- Sc4InGa in P-6m2: MACE-MPA-0 (machine-learned potential) (remark: without LO-TO splitting) highest optical phonon frequency at Γ 236 1/cm
- OsCoSb4 in P2/m, (110) surface, 8.5 Å film: LDA work function φ 4.83 eV
- Ba2SnPbO6 in I4/m, No. 87: SevenNet-l3i5 (machine-learned potential) cell volume per atom 15.6 Å³ per atom
- Mg4ZnCdO6 in Cm: PBEsol enthalpy of formation -2.22 eV/atom
- hexagonal diamond elemental tin(0001) surface, 18.9 Å film, hydrogen-capped: PBE+SOC (remark: doubtful: it includes the strain energy of another functional's geometry) excess energy per unit surface area vs. the bulk and free H2 molecules 0.403 J m⁻²
- NaCl-type strontium sulphide(0 0 1) surface, 8.9 Å film: LDA valence band maximum below the vacuum level 4.72 eV
- SrCaZnN2 in Cmcm, No. 63: optB88-vdW (remark: doubtful) harmonic mean of the directional hole effective masses 0.834 m_0
- magnesium metagermanate in Cm, No. 8, germanium-site gallium (Ga_Ge) (6-fold site), 25% Ga: BLYP+D3(BJ) (remark: doubtful) largest atomic spin magnetic moment 0.450 Bohr magnetons
- In3Ga5Te3Se5 in P3m1, neutral In-on-Ga antisite (site 2 of 5), 48-atom cell, from the pure elements: PBE+D4 (remark: doubtful: it includes the strain energy of another functional's geometry) E_form 0.08 eV
- ordered Ge0.25Si0.75 in R3, No. 146, neutral germanium vacancy (V_Ge) (site 2 of 3), 24-atom cell, Si-rich: r2SCAN (remark: doubtful: it includes the strain energy of another functional's geometry) E_form 3.95 eV
- rocksalt NaF in Fm-3m, #225, Co atom occupying a Na lattice site, 1 out of 16: PBE (remark: doubtful) ΔE_sub 4.97 eV
- CaIn2As2 in P63/mmc, No. 194, neutral indium-on-calcium antisite (In_Ca), 30-atom cell: AM05 theoretical energy gap between occupied and unoccupied states 0.000 eV
- Hf2ZrSe6 in C2/m, No. 12: rev-vdW-DF2 (remark: doubtful: it includes the strain energy of another functional's geometry) enthalpy of formation -1.35 eV/atom
- zinc-blende aluminium phosphide: PBEsol theoretical electronic band gap 1.49 eV; vs lab value: band gap = 2.45 eV (zincblende, 298 K, indirect)
- manganese monophosphide(1 0 0) surface in Pnma, No. 62, 7.7 Å film: SevenNet-l3i5 (machine-learned potential) surface energy per unit area 2.34 J m⁻²
- lithium selenate in P21/c, No. 14: PBE0@PBE theoretical electronic band gap 7.18 eV
- LaCu2(11-20) surface in P6/mmm, No. 191, 6.4 Å film: PBEsol work function φ 3.38 eV
- half-Heusler TiPtGe in F-43m, (110) surface, 8.3 Å film: LDA valence band maximum below the vacuum level 4.48 eV
- Cd3HgSeTe3 in R3m, (11-20) surface, 4.5 Å film: PBE conduction band minimum below the vacuum level 3.18 eV
- ordered CoGe0.5Si0.5(1 0 0) surface in P21, No. 4, 9.1 Å film: PBEsol (remark: doubtful: it includes the strain energy of another functional's geometry) surface energy per unit area 1.79 J m⁻²
- TiSn3S7Se in Cm, No. 8: PBE+D3(BJ) enthalpy of formation -0.68 eV/atom
- Na2MnCl4(0 1 0) surface in Pbam, No. 55, 12.0 Å film: revPBE (remark: doubtful: it includes the strain energy of another functional's geometry) surface energy per unit area 0.23 J m⁻²
- SrCu4As2(10-10) surface in R-3m, No. 166, 3.6 Å film: LDA work function φ 3.76 eV
- ordered InP0.4As0.6 in C2, No. 5: PBE (remark: doubtful: so small a gap may close between the k-points) theoretical electronic band gap 0.04 eV; vs lab value: InP0.4As0.6 (alloy, F-43m): band gap = 0.79 eV (film, 77 K, photoluminescence)
- HfTiSe2Te2 in P3m1, No. 156, neutral titanium-on-hafnium antisite (Ti_Hf), 24-atom cell: PBE+D3(BJ) (remark: doubtful) density of electronic states g(E) within roughly 0.4 eV on either side of the Fermi level 0.362 states/eV per atom
- CoNiB in Fmmm, No. 69: PET-OMat-S (machine-learned potential) cell volume per atom 8.6 Å³ per atom
- Mg2ZnAl2Si3N8 in Pm, No. 6: r2SCAN (remark: doubtful: it includes the strain energy of another functional's geometry) ΔH_mix relative to Zn3Al2Si3N8 (Pm) and Mg3Al2Si3N8 (Pm) -1.592 meV atom⁻¹
- Nb2Sn2S5ClSe2 in Cm, No. 8, close pair: PBE+D3(BJ) (remark: doubtful) pairwise interaction energy ΔE_int (positive = repulsive) -0.246 eV
- Rh3Co2Al5 in C2/m, (100) surface, 18.0 Å film: r2SCAN density of electronic states g(E) within roughly 0.2 eV on either side of the Fermi level 0.371 states/eV per atom
- CoNiCu in I4mm, No. 107, neutral cobalt vacancy (V_Co), 27-atom cell, from the pure elements: PET-OMat-S (machine-learned potential) E_form 1.35 eV
- BeZnO2(11-20) surface in P3m1, No. 156, 4.5 Å film: LDA valence band maximum below the vacuum level 6.56 eV
- Pd4Se(0 0 1) surface in P-421c, No. 114, 11.3 Å film: PBEsol density of electronic states g(E) within roughly 0.2 eV on either side of the Fermi level 0.635 states/eV per atom